DFT results

r²SCAN+rVV10 gives Y2GaTe (yttrium gallium telluride) (space group Cmcm, No. 63) a volume of 26.2 Å³ per atom.
r²SCAN predicts that neutral V_Ni in intermetallic NdNiAl (space group P-62m, No. 189) (in the nickel-rich limit) has a formation energy of 0.67 eV.
r²SCAN+U gives schafarzikite-type MnSb2O4 a computed band gap of 1.89 eV. In experiments on it, the band gap is 2.65 eV (optical band gap).
r²SCAN+U predicts that Ca3Ni4Cr(SO4)8 (space group P-1, No. 2) has a shear modulus of 40 GPa and a Young's modulus of 102 GPa.
r²SCAN+rVV10 predicts that Ge4SbTe5 (space group Immm) (remark: with most of the surface rearranged) has an elongation of the equilibrium shape of 1.02, a flatness of the equilibrium shape of 1.009, a share of the equilibrium shape on its main form of face of 26 %, a mean surface energy of the equilibrium shape of 0.30 J/m², a formation energy of a 5 nm particle of 0.078 eV per atom and a sphericity of the equilibrium shape of 0.95.
r²SCAN gives intermetallic Ir2MnGa (space group Fm-3m, No. 225) a largest atomic moment of 3.78 μB, a magnetisation of 0.00 T, a size of the spin polarisation at Fermi level of 0.00 % and a lead of parallel spins over the best other order of -19 meV per magnetic atom.
r²SCAN+U gives GdBiCr2O8 (space group Imm2) a formation energy of -2.19 eV per atom.
r²SCAN+rVV10 predicts that In2BiSe (space group I41/amd) has a volume of 27.4 Å³ per atom.
r²SCAN predicts that neutral V_O in brown phase BaNd2CuO5 (in the oxygen-rich limit) has a formation energy of 4.40 eV.
r²SCAN+rVV10 gives Hf3C2 (hafnium carbide) (space group C2/m, No. 12) a density of 12.55 g/cm³, an energy above competing phases of -13 meV/atom, a cohesive energy of 8.05 eV/atom and a states at Fermi level of 0.33 per eV per atom.
r²SCAN+rVV10 gives the (221) surface of L12 ZrAl3 (space group Pm-3m) a work function of 4.22 eV. In experiments on ZrAl3 (phase not stated), the work function is 3.31 eV (1400 K, approximate).
r²SCAN+rVV10 gives AgIn3As2Se2 (space group P-4m2, No. 115) a formation energy of -0.42 eV per atom.